{"compound": "Ba₃Bi₅", "space_group": "Fdd2", "system": "(011) face", "method": "r2SCAN+rVV10", "surface energy [J/m²]": 0.5}
{"compound": "LiSb₃O₈", "space_group": "P2₁/c", "method": "r²SCAN", "volume [Å³ per atom]": 11}
{"compound": "LaCuAl₆", "space_group": "P4/mmm", "system": "(113) face", "method": "r²SCAN", "work function [eV]": 4.2}
{"compound": "wurtzite ZnTe", "method": "r²SCAN", "shear modulus [GPa]": 25, "Young's modulus [GPa]": 64, "measured": "ZnTe (F-43m): shear modulus = 23.5 GPa, Young's modulus = 61.1 GPa"}
{"compound": "Y₄Ir₇Ge₆", "space_group": "Im3̄m", "system": "(100) face", "method": "r²SCAN", "surface energy [J/m²]": 1.9}
{"compound": "hollandite-type KMn₆O₁₂", "space_group": "I4/m", "method": "r²SCAN", "bulk modulus [GPa]": 139}
{"compound": "In₆Se₇", "space_group": "P2₁/m", "method": "HSE06", "theoretical least direct gap [eV]": 0.50, "theoretical band gap with spin-orbit coupling [eV]": 0.50, "density [g/cm³]": 6.00, "energy above competing phases [meV/atom]": 59, "measured": "smallest direct gap = 0.81 eV (20 K, microthermoreflectance), band gap = 0.73 eV (300 K, microtransmittance)"}
{"compound": "AgZnGaS3", "space_group": "Cm", "system": "(010) surface", "method": "r²SCAN", "surface energy [J/m²]": 0.4}
{"compound": "MgAlON", "space_group": "Pca2₁", "method": "r²SCAN", "lattice thermal conductivity in r2SCAN at 300 K in the best direction [W/(m K)]": 77.03}
{"compound": "La₃ScSe₆", "space_group": "R3̄", "method": "DD-RSH-CAM with spin-orbit coupling", "theoretical band gap [eV]": 3.3}
{"compound": "ScNiSi", "space_group": "Pnma", "method": "anisotropic Eliashberg theory in r2SCAN", "superconducting temperature by anisotropic Eliashberg theory in r2SCAN, with any correction for spin-orbit coupling [K]": 0.2}
{"compound": "Cu2AlBS4", "space_group": "I-4", "method": "r2SCAN+rVV10", "density [g/cm³]": 3.81, "energy above competing phases [meV/atom]": 12, "cohesive energy [eV/atom]": 4.52}